Computed values

crystal & space group & case & theory & remark & result & observed \\
\hline
ClIN$_2$Sr$_4$ & R$\bar{3}$m, #166 & - & GGA-PBEsol & doubtful & hole eff. mass (directional harmonic avg.) 2.346 m_0 & - \\
CsScS2 & P63/mmc & - & r²SCAN & - & atomic volume 25.9 Å³/atom & - \\
chalcopyrite lithium thioindate & I$\bar{4}$2d, #122 & - & GW (G0W0@r2SCAN) & - & computed electronic band gap 3.77 eV & LiInS2 (Pna21): band gap = 3.56 eV (295 K, optical transmittance) \\
Ba2IrO6 & Fm-3m & - & r2SCAN+rVV10 & - & D(E) averaged from about 0.2 eV below to about 0.2 eV above E$_F$ 0.639 states/eV per atom & - \\
Ge$_3$SiVW & Amm2, #38 & - & GGA-PBEsol & - & atomic volume 14.2 Å³/atom & - \\
indium niobate & C2/m, #12 & - & HISS & - & computed electronic band gap 5.82 eV & - \\
P$_4$Sc$_3$Y$_4$Zr & C2/m, #12 & - & MACE-MPA-0 (machine-learned potential) & - & polycrystalline transverse sound velocity 3.381 km/s; elastic-constant Debye temperature T$_D$ 406.3 K & - \\
Al2BAs3 & P3m1 & +2% biaxial strain in the (0001) plane & PBEsol+D3 & - & atomic volume 20.2 Å³/atom & - \\
MgO$_2$Zn & R3m, #160 & -1% biaxial strain in the (0001) plane & GGA-PBEsol & - & atomic volume 11.7 Å³/atom & - \\
YAgSi & P63mc & - & r²SCAN & - & D(E) averaged from about 0.2 eV below to about 0.2 eV above E$_F$ 0.148 states/eV per atom; directionally averaged bare plasma frequency 1.626 eV; ħω_p,ab 1.844 eV; ω$_p$ ∥ c 1.064 eV; (ρλ)_avg over directions 89.88 10⁻¹⁶ Ω m²; ab-plane ρ × λ 71.95 10⁻¹⁶ Ω m² & - \\
NbO$_{12}$Rb$_4$Ta$_3$ & Im$\bar{3}$m, #229 & - & SevenNet-0 (machine-learned potential) & - & atomic volume 13.6 Å³/atom & - \\
Br$_2$Cl$_2$Cu$_2$Hg & C2, #5 & - & GGA-PBEsol & - & elastic-constant Debye temperature T$_D$ 127.7 K & - \\
O$_{10}$Pb$_4$Zr$_3$ & I4/mmm, #139 & - & HISS & - & lowest ω$_{opt}$(Γ) (< 0 if imaginary) -126.2 cm⁻¹ & - \\
HfZn$_3$ & Pm$\bar{3}$m, #221 & - & LDA & - & lowest ω$_{opt}$(Γ) (< 0 if imaginary) 112.3 cm⁻¹ & - \\
CdMgSTe & R3m, #160 & -1% biaxial strain in the (0001) plane & MS1 & - & strain energy per atom 1.711 meV/atom; avg. in-plane stress (+ = tension) -0.896 GPa & - \\
InNaSe$_2$ & P$\bar{6}$m2, #187 & - & LDA & - & computed electronic band gap 0.00 eV & - \\